| compound | space group | method | volume [Å³ per atom] | experimental value |
|---|---|---|---|---|
| η-AuSn4 | Ccce, No. 68 | PBEsol | 25 | AuSn4 (Aea2): volume 24.84 Å³/atom (diffraction) |
| CO2 | P6222, No. 180 | PBE | 8 | CO2 (Pa-3): volume 14.82 Å³/atom (150 K, diffraction) |
| ZrNbB4 | Pmmm, No. 47 | PBEsol | 10 | - |
| ordered PtSe0.25S1.75 | P3m1, No. 156 | r2SCAN+D3(BJ) | 19 | - |
| Ti2CN | R-3m, No. 166 | PBEsol | 10 | - |
| Al3GaP2As2 | R3m | r2SCAN+rVV10 | 21 | - |
| Ba2Sn | Pnma | MACE-MPA-0 (machine-learned potential) | 43 | - |
| NbPS | Immm, No. 71 | PBEsol | 16 | volume 16.08 Å³/atom (diffraction) |
| α-PbO2-type SnO2 | - | SevenNet-0 (machine-learned potential) | 12 | SnO2 (P42/mnm): volume 11.97 Å³/atom (diffraction) |
| SrPbZrTiO6 | Pmm2, No. 25 | r2SCAN | 14 | - |
| Mg3As2P4 | P-43m | r2SCAN | 22 | - |
| spinel MgGa2O4 | Fd-3m, No. 227 | GFN1-xTB (tight binding) | 11 | - |